Computed values

Compound & Space group & System & Method & Volume [Å³/atom] & expt. \\
\hline
ordered Si₀.₅Ge₀.₂₅Sn₀.₂₅ & P3m1, #156 & under 1 GPa pressure & DFT (PBE) & 24.5 & - \\
Ba₅Si₃ & I4/mcm, #140 & - & DFT (PBE) & 37.8 & Ba5Si3 (P4/ncc): volume = 36.84 Å³/atom (298 K, diffraction) \\
CuAu-ordered GaP₀.₅As₀.₅ & - & - & PET-OMat-S (machine-learned potential) & 22.3 & - \\
4H-Ge & - & +2.25% isotropic strain within the (0001) plane & Tersoff (force field) & 23.5 & unstrained Ge (Fd-3m): volume = 22.63 Å³/atom (diffraction) \\
Mg₃Cu₅S₇Se & P3m1, #156 & - & DFT (PBEsol) & 19.3 & - \\
cubic LaAlO₃ & Pm3̄m, #221 & -1% axial strain in the [110] direction & PET-OMAD-S (machine-learned potential) & 10.9 & unstrained LaAlO3 (Pm-3m): volume = 11.11 Å³/atom (diffraction) \\
ordered Ga₀.₂Al₀.₈As₀.₈Sb₀.₂ & R3m, #160 & -1.6% isotropic strain within the (0001) plane & CHGNet 0.3.0 (machine-learned potential) & 24.4 & - \\
AsNbO₄ & Pna2₁, #33 & +0.8% axial strain in the [001] direction & DFT (PBEsol) & 13.2 & - \\
CoCu3 & R-3m & -1.5% biaxial strain in the (11-20) plane & DFT (PBEsol) & 10.9 & - \\
21R-SiC & - & +1% isotropic strain within the (0001) plane & DFT (PBEsol) & 10.5 & unstrained SiC (P3m1): volume = 10.34 Å³/atom (diffraction) \\
LaScO3 & I4/mcm & at 2.5 GPa & DFT (PBEsol) & 12.7 & LaScO3 (Pnma) at ambient pressure: volume = 13.31 Å³/atom (diffraction) \\
Sc₂InB₂N₅ & R3̄m, #166 & - & LAK & 9.6 & - \\